We ran hybrid DFT (HSE06) on BaPtSnGe2 (space group I4mm) and found that its cell volume per atom is 23.3 A^3/atom. We ran BLYP on hexagonal Ba-Y compound BaY (space group #187) and found that its cell volume per atom is 42.9 A^3/atom. When orthorhombic germanium disulphide (space group #72) is calculated with HISS (remark: doubtful: it relaxed to a cell whose proportions differ from the given one's by over 8%), the cell volume per atom is 31.9 A^3/atom. Experiment gives GeS2 (I-42d) a volume of 22.88 Å³/atom (diffraction). We ran DFT (PBEsol) on tetragonal W-Ni-In compound WNi3In2 (space group #123) and found that its cell volume per atom is 14.2 A^3/atom. When tetragonal ordered CdS0.6Se0.4 (space group #119) is calculated with hybrid DFT (HSE06), the cell volume per atom is 26.8 A^3/atom. We ran DFT (PBEsol) on orthorhombic In4BSb5 (space group #44) and found that its cell volume per atom is 30.6 A^3/atom. When orthorhombic ordered CdSe0.6Te0.4 (space group #44) (+0.8% biaxial strain parallel to (010)) is calculated with hybrid DFT (HSE06), the cell volume per atom is 31.7 A^3/atom. We ran DFT (r2SCAN) on ThCdNAs (space group R-3m) (-0.75% uniaxial strain along [11-20]) and found that its cell volume per atom is 20.9 A^3/atom.